First-principles data

[vdW-DF3-opt1] HI2K in I4/mcm: elastic stiffness coefficient c13 = 7.85 GPa, elastic stiffness coefficient c33 = 16.27 GPa, elastic stiffness coefficient c44 = 4.52 GPa, ν_H = 0.287, isotropic aggregate V_P = 2.465 km/s, aggregate shear-wave velocity V_S = 1.347 km/s
[r2SCAN] O6ScY3 in R-3, +2% uniaxial strain along [11-20], other dimensions held: lowest ω_opt(Γ) (< 0 if imaginary) = 106.4 cm⁻¹, ⟨ε_∞⟩ = 3.851, direction-averaged n(0) = 1.962
[LDA] C4HfSiTi2 in P3m1, -0.8% biaxial strain in the (0001) plane: strain energy = 1.383 meV atom⁻¹, avg. in-plane stress (+ = tension) = -1.971 GPa
[HSEsol] Al3Ca3Cd2Zn in P-62m: near-Fermi-level density of states (DOS, window half-width ≈ 0.2 eV) = 0.329 states/eV per atom
[PBEsol] F6GaNb in R-3 (remark: doubtful): direction-averaged hole mass m_h (harmonic mean) = 0.945 m₀
[SCAN+rVV10] LiCa4Ga3N6 in Im-3m: m_e* = 0.28 m₀
[PBEsol] CuAu-type copper indium sulfide, +3% biaxial strain in the (100) plane: lowest ω_opt(Γ) (< 0 if imaginary) = 67.78 cm⁻¹
[PBEsol] Rb2PtSe2 in Immm, +3.6% biaxial strain in the (100) plane, other dimensions held: static dielectric constant ε_0 = 11.4
[PBEsol] FeCo2AlC in P4/mmm, +2% biaxial strain in the (100) plane: near-Fermi-level density of states (DOS, window half-width ≈ 0.2 eV) = 0.638 states/eV per atom, near-E_F spin polarization = -29.67 %, max. atomic spin moment m_s = 0.541 Bohr magnetons, strain energy = 13.39 meV atom⁻¹, avg. in-plane stress (+ = tension) = 10.35 GPa
[HSE06] CuGeP2 in I-42d, +1% biaxial strain in the (001) plane: V/N = 18.9 Å³/atom
[SevenNet-0 (machine-learned potential)] corundum-type V2O3 in R-3c: V/N = 10.7 Å³/atom [expt.: volume 9.88 Å³/atom (diffraction)]
[PBEsol] AlGa2P2Sb in Cm (remark: without LO-TO splitting): top zone-centre optical mode = 424 cm⁻¹
[HISS+SOC] C2CsCu in P4/mmm: calculated minimum vertical band gap = 3.267 eV, G_VRH = 12.57 GPa, Young's modulus (Voigt–Reuss–Hill average) = 32.77 GPa, elastic stiffness coefficient c11 = 25.28 GPa, elastic stiffness coefficient c12 = 13.57 GPa, elastic stiffness coefficient c13 = 0.26 GPa
[r2SCAN] RbCsGaF5 in Pmmm (remark: without LO-TO splitting): top zone-centre optical mode = 514 cm⁻¹
[r2SCAN] CuCNS in P63mc, +1.8% shear strain between [0001] and [1-100]: static dielectric constant ε_0 = 5.3
[PBEsol] NaSbTe2 in R3m: bulk modulus K = 31 GPa
[vdW-DF2] As4Ba4CdZn in Cm (remark: doubtful: this method may have relaxed the cell to another structure than the given one): V/N = 35.6 Å³/atom
[r²SCAN+D3(BJ)] TiPtSTe3 in Pm: calculated energy gap = 0.00 eV
[HSE06] cubic Na3Sb in Fm-3m, +2.25% biaxial strain in the (001) plane: calculated minimum vertical band gap = 1.039 eV [expt.: Na3Sb (hexagonal, P63/mmc): band gap 1.1 eV (n-type photocathode)]
[r2SCAN] BRh6Sc2 in Fm-3m: electron-phonon interaction constant lambda = 0.283, mean free path of electrons at 300 K = 8.770 nm
[PBEsol] Hf4RhCu in P4/mmm, on the lattice of Hf4RhAu: out-of-plane (c-axis) ρλ product = 29.96 10⁻¹⁶ Ω m²
[HSE06] In2O3S3Si2 in P1, +2% uniaxial strain along [001]: lowest ω_opt(Γ) (< 0 if imaginary) = 59.11 cm⁻¹
[TASK] Sb2Se2Te in R3m, +1% uniaxial strain along [0001]: calculated energy gap = 0.60 eV
[HSE06] Pd2Ta in Immm, -0.75% biaxial strain in the (100) plane: near-Fermi-level density of states (DOS, window half-width ≈ 0.2 eV) = 0.442 states/eV per atom, mean Fermi velocity ⟨v_F⟩ = 5.931 10⁵ m/s, strain energy = 0.840 meV atom⁻¹, avg. in-plane stress (+ = tension) = -1.423 GPa
[PBEsol] Al2As2Ga3InP4 in Cm: Vickers hardness predicted by an empirical model = 6.484 GPa, isotropic aggregate V_P = 5.694 km/s, aggregate shear-wave velocity V_S = 3.227 km/s, Debye characteristic temperature from elastic data = 382.0 K
[MS2] Hf5Pt3 in P-4m2, +3% uniaxial strain along [001], other dimensions held: near-Fermi-level density of states (DOS, window half-width ≈ 0.2 eV) = 0.742 states/eV per atom
[MS2] GeTi in Immm: near-Fermi-level density of states (DOS, window half-width ≈ 0.2 eV) = 0.793 states/eV per atom
[rVV10] Ca2Cl2S in P-3m1: lowest ω_opt(Γ) (< 0 if imaginary) = 91.73 cm⁻¹
[r²SCAN+rVV10] AsBiLu2O8 in C2, +2.4% biaxial strain in the (001) plane (remark: doubtful: the cells may differ in a second way, such as a distortion that only some of them made, so their differences needn't come from the stated change): V/N = 12.2 Å³/atom
[HSE06] silicon diselenide in Ibam: calculated energy gap = 2.37 eV [expt.: SiSe2 (phase not stated): band gap 2.4 eV]
[HSE06] CdMgSe2Te2Zn2 in C2: calculated energy gap = 2.19 eV
[r2SCAN] Cd5HgSe4Te2 in P3m1, +4.5% uniaxial strain along [11-20], other dimensions held: average nearest-neighbour interatomic distance = 2.714 angstrom, shortest Cd nearest-neighbour distance = 2.685 angstrom, maximum first-shell bond length around cadmium = 2.873 angstrom